{"formula": "Ge5Si3", "sg": "P3m1", "case": "-0.5% uniaxial deformation along [11-20]", "xc": "PBE", "calculated direct gap E_g,dir [eV]": 0.314}
{"formula": "Zr2HfS3Se3", "sg": "P3m1", "xc": "HSE06", "calculated direct gap E_g,dir [eV]": 2.041}
{"formula": "BiSbSe2Te", "sg": "R3m", "case": "under biaxial strain of +2.4% in the (0001) plane", "xc": "PBE+D3(BJ)", "calculated direct gap E_g,dir [eV]": 0.287, "experiment": "unstrained BiSbSe2Te (tetradymite solid solution, R-3m): band gap = 0.3 eV (77 K, scanning tunneling spectroscopy)"}
{"formula": "α-LiH2N", "sg": "I-4", "xc": "PBE+D3(BJ)", "calculated direct gap E_g,dir [eV]": 3.599}
{"formula": "niobia (Nb2O5)", "sg": "Pmmn", "xc": "HSE06@PBE", "calculated direct gap E_g,dir [eV]": 4.791, "experiment": "Nb2O5 (orthorhombic T-phase, Pbam): band gap = 3.42 eV (powder, UV-vis spectroscopy)"}
{"formula": "AlGaAs2", "sg": "Cm", "xc": "HSE06@PBE", "calculated direct gap E_g,dir [eV]": 1.694}
{"formula": "Pb3S2Se", "sg": "P2/m", "xc": "PBEsol", "remark": "doubtful: the gap is so narrow that the bands may be crossed or inverted", "calculated direct gap E_g,dir [eV]": 0.040}
{"formula": "GeSi7C8", "sg": "P3m1", "xc": "PBE", "calculated direct gap E_g,dir [eV]": 3.334}
{"formula": "LaH2F", "sg": "P6/mmm", "xc": "GW (G0W0 from PBE)", "remark": "doubtful: the step to a band edge, which was taken from another method's bands, may not hold here", "calculated direct gap E_g,dir [eV]": 3.658}
{"formula": "rocksalt rubidium bromide", "case": "at 1 gigapascals", "xc": "GW (G0W0 from PBE)", "calculated direct gap E_g,dir [eV]": 6.835, "experiment": "RbBr (Fm-3m) at ambient pressure: optical gap = 6.6 eV (lowest absorption peak)"}
{"formula": "magnesium germanium nitride (MgGeN2)", "sg": "R3m", "xc": "r²SCAN", "calculated direct gap E_g,dir [eV]": 0.530, "experiment": "MgGeN2 (Pna21): band gap = 4.28 eV (film, optical transmittance)"}
{"formula": "Mo2S3Se", "case": "two-dimensional crystal, uniaxial ε = -1.5% along the shortest lattice translation", "xc": "HSE06@PBE", "calculated direct gap E_g,dir [eV]": 2.212}
{"formula": "Zr3Si3N8", "sg": "C2", "xc": "HSE06@PBE", "calculated direct gap E_g,dir [eV]": 2.855}
{"formula": "SnTiSr2O6", "sg": "P4mm", "case": "under biaxial strain of +0.75% in the (001) plane", "xc": "PBE", "calculated direct gap E_g,dir [eV]": 3.283}
{"formula": "trigonal Te", "sg": "P3121", "xc": "optB88-vdW", "remark": "doubtful: the gap is so narrow that the bands may be crossed or inverted", "calculated direct gap E_g,dir [eV]": 0.045, "experiment": "band gap = 0.33 eV (298 K)"}
{"formula": "Sb2CO5", "sg": "Imm2", "xc": "LDA", "calculated direct gap E_g,dir [eV]": 1.068}
{"formula": "RbO3Br", "sg": "R3m", "xc": "GW (G0W0 from PBE)", "calculated direct gap E_g,dir [eV]": 6.194}
{"formula": "AlGaIn2S6", "sg": "R3", "xc": "HSE06@PBE", "calculated direct gap E_g,dir [eV]": 2.116}
{"formula": "α-germanium(II) selenide", "case": "+1.5% uniaxial deformation along [001], cell otherwise fixed", "xc": "LDA", "remark": "doubtful: it relaxed to a cell whose proportions differ from the given one's by over 8%", "calculated direct gap E_g,dir [eV]": 0.770, "experiment": "unstrained GeSe (Pnma): smallest direct gap = 1.15 eV (single crystal, room-temperature absorption)"}
{"formula": "MoWS4", "sg": "P-6m2", "xc": "B3LYP", "calculated direct gap E_g,dir [eV]": 2.554, "experiment": "MoWS4 (alloy, P63/mmc): smallest direct gap = 1.92 eV (80 K, reflectance)"}
{"formula": "Ba2CaWO6", "sg": "I4/m", "xc": "vdW-DF-C09", "calculated direct gap E_g,dir [eV]": 2.823, "experiment": "optical gap = 3.6 eV (at room temperature, from the onset of optical absorption)"}
{"formula": "silicon(IV) oxide (SiO2)", "sg": "P3121", "xc": "HSE06@PBE", "calculated direct gap E_g,dir [eV]": 8.147, "experiment": "SiO2 (P42/mnm): optical gap = 8.75 eV (single crystal, 290 K, optical absorption threshold)"}
{"formula": "3R-silver indium oxide", "xc": "HSE06@PBE", "calculated direct gap E_g,dir [eV]": 2.528, "experiment": "smallest direct gap = 3.0 eV (3-layer polytype, powder, diffuse reflectance)"}
{"formula": "cubic BaZrO3", "sg": "Pm-3m", "case": "+1.5% biaxial strain in the (001) plane, other dimensions held", "xc": "GW (G0W0 from PBEsol)", "calculated direct gap E_g,dir [eV]": 4.910, "experiment": "unstrained BaZrO3 (cubic perovskite, Pm-3m): smallest direct gap = 4.86 eV (UV-visible transmittance)"}
{"formula": "Cd2AsI", "case": "two-dimensional crystal, lattice fixed to that of Cd2AsBr", "xc": "HSE06", "calculated direct gap E_g,dir [eV]": 0.978}
{"formula": "cubic CsO4Cl", "case": "-1% uniaxial deformation along [110]", "xc": "HSE06@PBE", "calculated direct gap E_g,dir [eV]": 7.213}
{"formula": "lithium bromide (LiBr)", "case": "two-dimensional crystal, both in-plane lattice constants changed by +1.6%", "xc": "PBE+SOC", "calculated direct gap E_g,dir [eV]": 5.242}
{"formula": "InTe", "sg": "R3m", "case": "at 1.5 GPa", "xc": "LDA", "calculated direct gap E_g,dir [eV]": 0.212, "experiment": "InTe (tetragonal TlSe-type, I4/mcm) at ambient pressure: band gap = 0.4 eV (77 K, scanning tunnelling spectroscopy)"}
{"formula": "HfSr2SiO6", "sg": "Fm-3m", "xc": "r2SCAN+D3(BJ)-ATM", "calculated direct gap E_g,dir [eV]": 4.928}
{"formula": "silver monobromide (AgBr)", "sg": "Fm-3m", "case": "lattice fixed to that of AgCl", "xc": "GW (G0W0 from PBE)", "calculated direct gap E_g,dir [eV]": 4.071, "experiment": "unstrained AgBr (phase not stated): smallest direct gap = 4.44 eV (4.2 K, exciton peak plus binding energy, optical absorption)"}
{"formula": "Ag2ThN2", "sg": "P-3", "case": "at 6 GPa", "xc": "WC", "calculated direct gap E_g,dir [eV]": 0.581}
{"formula": "WO3", "sg": "P4/nmm", "case": "-1% biaxial strain in the (001) plane", "xc": "PBE", "calculated direct gap E_g,dir [eV]": 0.530, "experiment": "unstrained WO3 (P21/c): smallest direct gap = 3.5 eV (direct optical gap, photoelectrochemical)"}